Within DFT-PBE, periclase (MgO) (+1.6% (001) biaxial strain) is found to have an electron effective mass m* of 0.34 m_e.

In experiments on unstrained ReO3 (Pm-3m), the band gap is 0 eV (metallic, no gap). Within DFT (LDA), cubic ReO3 (+2% axial strain along [001] at fixed cross-section) is found to have a calculated bandgap of 0.00 eV.

Within optB86b-vdW, Al4Ba (I4/mmm, No. 139) (at 2 gigapascals) is found to have a N(E) within ~0.2 eV of EF of 0.261 states/eV per atom.

AlCo (P213, No. 198) was studied in DFT-PBEsol, where its volume per atom equals 11.7 Å3/atom.

Within DFT-PBE, ordered Sr5Ge1.5Si1.5 (F222, No. 22) (remark: doubtful: it includes the strain energy of another functional's geometry) is found to have an E_f of -0.59 eV/atom.

Measurements on unstrained Si3N4 (P63/m) find a volume of 10.39 Å³/atom (200 K, diffraction). willemite-II Si3N4 (I-43d, No. 220) (uniaxial [001] strain of +1%) was studied in DFT-PBE, where its volume per atom equals 9.8 Å3/atom.

AlSc2YN4 (Cm, No. 8) (-1.5% (100) biaxial strain) was studied in DFT-r2SCAN, where its volume per atom equals 11.3 Å3/atom.

Mo3C2P (R32, No. 155) (+2% (0001) biaxial strain) was studied in revPBE, where its N(E) within ~0.2 eV of EF equals 0.280 states/eV per atom.